Computed values

Task: estimate the r²SCAN result for L11 PtCo (#166).
Answer: maximum local moment m_max 2.09 μ_B, saturation magnetization 0.97 T, absolute spin polarisation at the Fermi level 63 % and lowest energy among non-FM spin configurations, referenced to FM 112 meV per magnetic atom
Measurements on PtCo (CuAuI type, P4/mmm) find an ordered moment of 1.6 μB (for Co, ordered). Measurements on PtCo (L1_0, P4/mmm) find a saturation magnetisation of 1.01 T (298 K).

Task: estimate the r2SCAN+U result for Al₃FeO₆ (#7).
Answer: maximum local moment m_max 3.90 μ_B, saturation magnetization 0.00 T and lowest energy among non-FM spin configurations, referenced to FM -106.4 meV per magnetic atom

Q: What does r2SCAN+U give for Ni2VO4F (I41/amd)?
A: The maximum local moment m_max is 1.69 μ_B, the saturation magnetization is 0.00 T and the lowest energy among non-FM spin configurations, referenced to FM is -16.1 meV per magnetic atom.

Q: What does r2SCAN+rVV10 give for CuLiO₂ (#156)?
A: The maximum local moment m_max is 1.02 μ_B, the saturation magnetization is 0.00 T and the lowest energy among non-FM spin configurations, referenced to FM is -3 meV per magnetic atom.

Q: What does r2SCAN+U give for orthorhombic perovskite FeSmO₃ (remark: 4f moments left out)?
A: The maximum local moment m_max is 3.93 μ_B, the saturation magnetization is 0.00 T and the lowest energy among non-FM spin configurations, referenced to FM is -218 meV per magnetic atom.
Measurements on it find a saturation magnetisation of 0.00839 T (orthorhombically distorted perovskite).

Task: estimate the GGA-PBE result for ε-FeO(OH) (Pmn21).
Answer: maximum local moment m_max 3.39 μ_B, saturation magnetization 0.00 T and lowest energy among non-FM spin configurations, referenced to FM -191 meV per magnetic atom
Measurements on FeO(OH) (Pnma) find an ordered moment of 3.8 μB (powder, for Fe, quoted from Bocquet and Kennedy). Measurements on FeO(OH) (α, goethite, Pnma) find a saturation magnetisation of 0.0025 T (298 K, approximate, weak ferromagnetism of antiferromagnet).

Task: estimate the r²SCAN result for Li2MgMn3O6 (C2/m).
Answer: maximum local moment m_max 4.08 μ_B and lowest energy among non-FM spin configurations, referenced to FM -57 meV per magnetic atom

Task: estimate the GGA-PBE result for SnFe₃ (#225).
Answer: maximum local moment m_max 2.62 μ_B, saturation magnetization 1.39 T, absolute spin polarisation at the Fermi level 41 % and lowest energy among non-FM spin configurations, referenced to FM 89 meV per magnetic atom
Experiment gives SnFe3 (P63/mmc) an ordered moment of 2.27 μB (single crystal, for Fe, 2 K, SQUID saturation magnetisation per Fe) and a saturation magnetisation of 1.48 T (300 K).

Task: estimate the r²SCAN result for CoNa₂Se₂ (#72).
Answer: maximum local moment m_max 2.23 μ_B, saturation magnetization 0.00 T and lowest energy among non-FM spin configurations, referenced to FM -123 meV per magnetic atom

Q: What does r2SCAN+U give for VYNaO₄ (#113)?
A: The maximum local moment m_max is 0.70 μ_B, the saturation magnetization is 0.00 T and the lowest energy among non-FM spin configurations, referenced to FM is -49 meV per magnetic atom.

Task: estimate the r²SCAN result for GaIrO4 (Cmmm).
Answer: maximum local moment m_max 0.70 μ_B, saturation magnetization 0.00 T, absolute spin polarisation at the Fermi level 0.0 % and lowest energy among non-FM spin configurations, referenced to FM -69 meV per magnetic atom

Q: What does GGA-PBE give for Gd₂EuCaO₅ (#63)?
A: The maximum local moment m_max is 6.73 μ_B, the saturation magnetization is 0.00 T, the absolute spin polarisation at the Fermi level is 0.0 % and the lowest energy among non-FM spin configurations, referenced to FM is -13 meV per magnetic atom.